At the r²SCAN+U level, NaCeF$_4$ [I4$_1$/amd, tetragonal] shows a heat of formation of -4.0 eV atom⁻¹. In experiments on NaCeF4 (alloy, P-6), the formation enthalpy is -2306 kJ/mol, or -3.984 eV/atom (298 K, oxide melt solution calorimetry).
According to r2SCAN, WMnRhIr [Pmmm, orthorhombic] has a heat of formation of -0.2 eV atom⁻¹.
According to r2SCAN, Sc$_2$RhAl [P4/mmm, tetragonal] has a heat of formation of -0.7 eV atom⁻¹.
According to r²SCAN+U, KNa$_2$TiF$_6$ [P1, triclinic] has a heat of formation of -3.3 eV atom⁻¹.
According to r²SCAN+rVV10, KAg2Sb2 [C2/m] has a heat of formation of -0.2 eV atom⁻¹.
At the r2SCAN level, orthorhombic intermetallic Sr₂PdAgIn₄ [Amm2] shows a heat of formation of -0.6 eV atom⁻¹.
According to r²SCAN+rVV10, NaAgSbBr$_6$ [P312, trigonal] has a heat of formation of -0.8 eV atom⁻¹.
At the r2SCAN level, KTiTcS3 [P21/m] shows a heat of formation of -1.2 eV atom⁻¹.
According to r2SCAN, BaAlSi [Pnma, orthorhombic] has a heat of formation of -0.4 eV atom⁻¹.
According to r2SCAN, HfNb$_4$In [Cmmm, orthorhombic] has a heat of formation of 0.0 eV atom⁻¹.
According to r²SCAN+rVV10, Hf$_2$BCl$_2$ [R-3m, rhombohedral] has a heat of formation of -1.6 eV atom⁻¹.
At the r²SCAN+rVV10 level, MnCl$_6$F$_2$ [C2/m, monoclinic] shows a heat of formation of -1.1 eV atom⁻¹.
At the r2SCAN level, MnCoB$_2$ [Pmn2$_1$, orthorhombic] shows a heat of formation of -0.3 eV atom⁻¹.
According to r2SCAN, HfZr$_3$C$_2$S$_2$ [P3m1, trigonal] has a heat of formation of -1.5 eV atom⁻¹.
According to r2SCAN, VFe$_3$Co$_2$ [C2/m, monoclinic] has a heat of formation of -0.1 eV atom⁻¹.
At the r2SCAN level, Ca$_3$Cu$_2$Zn [P4/mmm, tetragonal] shows a heat of formation of -0.1 eV atom⁻¹.
According to r2SCAN, Y$_6$PtAg$_5$ [Cmmm, orthorhombic] has a heat of formation of -0.5 eV atom⁻¹.
According to r²SCAN+U, Rb7Fe2O8 [P21/c] has a heat of formation of -1.5 eV atom⁻¹.
According to r²SCAN+U, CsMn(PO$_4$)$_2$ [C2/m, monoclinic] has a heat of formation of -2.2 eV atom⁻¹.
According to r2SCAN, BaCo$_2$B$_2$ [I4/mmm, tetragonal] has a heat of formation of -0.2 eV atom⁻¹.
According to r2SCAN, BaCaSn2O6 [Pmc21] has a heat of formation of -2.4 eV atom⁻¹.
According to r2SCAN, Ag$_3$Au$_8$In$_2$ [Cmmm, orthorhombic] has a heat of formation of -0.1 eV atom⁻¹.
According to r2SCAN, Pr$_5$Tl$_3$ [I4/mcm, tetragonal] has a heat of formation of -0.5 eV atom⁻¹.
At the r2SCAN level, EuZrS$_3$ [Pnma, orthorhombic] shows a heat of formation of -2.1 eV atom⁻¹.